Calculated properties

Cs2SbS2 [C2/m, monoclinic] by r2SCAN+rVV10 => E_f -1.06 eV/atom
NiCrSbO6 [C2/m, monoclinic] by DFT (r2SCAN) (remark: the magnetic order is undecided) => magnetic moment per atom 0.33 μ_B/atom
Mn5SbTe8 [P3m1] by hybrid DFT (HSE06) => calculated direct band gap 0.77 eV
CsSnVSe4 [P-1, triclinic] by r2SCAN+rVV10 => E_f -0.88 eV/atom
ScRh2Si2 [I4/mmm, tetragonal] by DFT (r2SCAN) => B_0 177 GPa
Hg2PtF6 [R-3] by r2SCAN+rVV10 => theoretical density 8.53 g/cm³, energy relative to competing phases 68 meV per atom, cohesive energy 2.91 eV/atom
1T-PtS2 [P-3m1] by hybrid DFT (HSE06) => calculated band-gap energy 1.35 eV; vs experiment: band gap 0.7 eV (powder, quoted from Hulliger)
SrEuRh4P4 [P4/mmm, tetragonal] by DFT (r2SCAN) => atomic volume 17.3 Å3/atom
CrMoCl6 [R-3] by r2SCAN+U+rVV10 => largest atomic magnetic moment 2.82 μB, saturation magnetization 0.41 T, min(E_non-FM) − E_FM 8.8 meV per magnetic atom
LaAuTe [Pnma] by DFT-PBE => E_f -1.16 eV/atom
BaLa2S4 [I-42d, tetragonal] by the RPA on the volume (on PBEsol's orbitals) => RPA atomic volume 24.96 Å3/atom
KCuHg2I6 [C2, monoclinic] by r2SCAN+rVV10 => E_f -0.53 eV/atom
Cs2C7N10 [P1, triclinic] by r2SCAN+rVV10 => E_f -0.11 eV/atom
Na2RuTaO6 [P2_1/c, monoclinic], transition: Néel by r2SCAN fit to orders => θ_CW (fit to energies of magnetic configurations) -741 K, magnon bandwidth from energy mapping 88 meV, spin-wave velocity (total-energy mapping) 51.3 km/s
BaMg2Mo3O12 [R-3c, rhombohedral], gap: HSE06, wavelength: 325, thickness: 500 by r2SCAN+U => calculated Kane energy E_P of the lowest direct interband transition 0.00 eV
filled skutterudite BaOs4Sb12 by DFT (r2SCAN) => theoretical density 9.43 g/cm³, energy relative to competing phases -26 meV per atom, cohesive energy 4.06 eV/atom, total density of states (TDOS) at E_F 0.75 per eV per atom